Simulation summary

Crystal; Space group; System; Functional; Remark; Result; observed
TaVO5; No. 26; neutral Ta monovacancy (v_Ta), supercell size: 28 atoms; GW (G₀W₀@r²SCAN); doubtful; "calculated largest spacing between adjacent energy levels near the Fermi level 0.975 eV; calculated E_LUMO − E_HOMO 0.975 eV"; -
digallium pentatelluride; No. 87; Ru at the Ga position (RuGa), substituted fraction x = 1/8; HSE; -; "calculated largest spacing between adjacent energy levels near the Fermi level 0.772 eV; calculated E_LUMO − E_HOMO 0.000 eV"; Ga2Te5 (I4/m): smallest direct gap 1.36 eV (film, optical absorption corrected for scattering)
MgAgAs-type TiPtGe; -; Co at the Ti position (CoTi), substituted fraction x = 1/8; MGGAC; -; "calculated largest spacing between adjacent energy levels near the Fermi level 0.415 eV; calculated E_LUMO − E_HOMO 0.000 eV"; -
InGa2AlAs4; No. 121; -; DFT-LDA; -; "calculated largest spacing between adjacent energy levels near the Fermi level 0.496 eV; calculated E_LUMO − E_HOMO 0.496 eV"; -
Al6As5Sb; P-4m2; -; RS-DDH; -; "calculated largest spacing between adjacent energy levels near the Fermi level 1.727 eV; calculated E_LUMO − E_HOMO 1.727 eV"; -
Cs3MnO3; P1; -; HISS; -; "calculated largest spacing between adjacent energy levels near the Fermi level 3.883 eV; calculated E_LUMO − E_HOMO 3.883 eV; highest spin moment of any atom 3.322 μB"; -
CuAl3As2Se2; P-4m2; Sb substituting for As, 1 in 8; HSE; -; "calculated largest spacing between adjacent energy levels near the Fermi level 1.826 eV; calculated E_LUMO − E_HOMO 1.826 eV"; -
Sn2As2Se5; P-3m1; Br substituting for Se (next to 3 As), 1 in 20; DFT-LDA; doubtful: the cells may differ in a second way, such as a distortion that only some of them made, so their differences needn't come from the stated change; calculated largest spacing between adjacent energy levels near the Fermi level 0.360 eV; -